DFT results

Calculations on Pd(AsF6)2 (space group P-1) with r²SCAN+rVV10 yield an elastic constant (C45) of -5.8 GPa, an elastic constant (C46) of 1.3 GPa and an elastic constant (C56) of 3.5 GPa.

Calculations on tetragonal Pd₁₂AlSn₃ (space group P4/mmm) with r2SCAN meta-GGA yield an interband ε2 (3 eV) of 12 and an interband ε2 (5 eV) of 5.1.

With HSE06 hybrid DFT, we obtain for Ca2NiRhO6 (space group C2/m) a theoretical band gap of 1.0 eV.

Calculations on V5Pt4Ga (space group P4/mmm) with r2SCAN meta-GGA yield a largest spin moment within a sphere of 1.60 μB.

Calculations on rhombohedral C₁₈H₄₈GeSi₄ (space group R3) with r²SCAN+rVV10 yield a nearest neighbours (C–H) of 1.09 Å, a nearest neighbours (Si–C) of 1.88 Å, a nearest neighbours (Ge–C) of 1.99 Å and a nearest neighbours (Si–Si) of 2.36 Å.

With r2SCAN meta-GGA, we obtain for HfZr2Ir2CuAl3 (space group Amm2) a nearest neighbours (Cu–Al) of 2.50 Å, a nearest neighbours (Ir–Al) of 2.71 Å, a nearest neighbours (Hf–Ir) of 2.76 Å and a nearest neighbours (Zr–Ir) of 2.78 Å.

Calculations on LiMg2Tl (space group Fm-3m) with r2SCAN meta-GGA yield a states at the Fermi level of 0.23 per eV per atom.

Calculations on triclinic C₁₀H₂₁Cl₂N₃OPt (space group P1̄) with r²SCAN+rVV10 yield a mean Bader charge (N) of -1.12 e, a mean Bader charge (H) of 0.09 e, a mean Bader charge (Pt) of 0.62 e, a mean Bader charge (C) of 0.34 e, a mean Bader charge (O) of -1.26 e and a mean Bader charge (Cl) of -0.58 e.

With r2SCAN meta-GGA, we obtain for monoclinic Ba₄Sr₂Ca₅ (space group C2/m) an electrons per atom (filled shells, Ba 5p) of 6.0 and a band centre from the Fermi level (filled shells, Ba 5p) of -14.67 eV.

With r2SCAN meta-GGA, we obtain for Cu2Zn(PO4)(OH)3·2H2O (space group P21/c) an energy of formation of -1.3 eV per atom.

Calculations on orthorhombic C₂H₂Cl₂Cu₂N₃ (space group Pnna) with r²SCAN+rVV10 yield an effective density of valence states at 300 K of 1.6e+20 per cm³, a distance to the next valence band of its spin of 0.00 eV and a distance to the valence top of the other spin of 0.08 eV.

With r2SCAN meta-GGA, we obtain for monoclinic CsNH₂SO₃ (space group P2₁/c) an electron density of states mass of 0.49 m_e, an effective density of conduction states at 300 K of 8.6e+18 per cm³, a distance to the next conduction band of 1.34 eV, a hole mass of 9.7 m_e, a hole density of states mass of 8.7 m_e and an effective density of valence states at 300 K of 6.5e+20 per cm³.

With r²SCAN+U, we obtain for Nb4VO12 (space group P1) a mean electron mass of 4.90 electron masses.

Calculations on orthorhombic LaAu₂Al (space group Pnma) with r2SCAN meta-GGA yield an interband ε2 (0.5 eV) of 54, an interband ε2 (0.75 eV) of 47, an interband ε2 (1 eV) of 41, an interband ε2 (1.25 eV) of 41, an interband ε2 (1.5 eV) of 32 and an interband ε2 (2 eV) of 19.

Calculations on orthorhombic Y₂AlSn (space group Amm2) with r2SCAN meta-GGA yield a mean Bader basin volume (Y) of 18.6 Å³, a mean Bader basin volume (Al) of 28.9 Å³ and a mean Bader basin volume (Sn) of 39.5 Å³.

With r2SCAN meta-GGA, we obtain for hexagonal Y₃Ni₂RhIn₃ (space group P6̄2m) a colour CIELAB (L*) of 76, a colour CIELAB (a*) of -2, a colour CIELAB (b*) of -3 and a colour CIELAB (C*) of 4.

Calculations on monoclinic ZrI₄ (space group C2/c) with r²SCAN+rVV10 yield a hole mass (along b) of 1.6 m_e, a hole mass (along a) of 1.6 m_e and a hole mass (normal to the ab plane) of 7.6 m_e.

With r²SCAN+rVV10, we obtain for SrSc4Te6 (space group Cmcm) an energy of formation of -1.5 eV per atom.

Calculations on monoclinic CaSe₂ (space group C2/c) with r²SCAN+rVV10 yield a theoretical band gap of 0.7 eV.

With r2SCAN meta-GGA, we obtain for monoclinic Pt₈Si₂B (space group C2/m) a mean Bader basin volume (Pt) of 18.4 Å³, a mean Bader basin volume (Si) of 6.6 Å³ and a mean Bader basin volume (B) of 6.4 Å³.

With r2SCAN meta-GGA, we obtain for tetragonal La₅Cu₂Ge (space group I4/mcm) a bulk modulus of 45 GPa.

With HSE06 hybrid DFT, we obtain for orthorhombic CaFeZr₂N₄ (space group Cmcm) a theoretical band gap of 0.0 eV.

With r²SCAN+rVV10, we obtain for trigonal AsSe (space group P3̄m1) a volume of 23 Å³ per atom. In the lab, AsSe (P21/c) shows a volume of 26.65 Å³/atom (diffraction).

Calculations on monoclinic Ag₂Cr₂O₇ (space group C2/m) with r2SCAN meta-GGA yield a distance to the next valence band of 0.41 eV.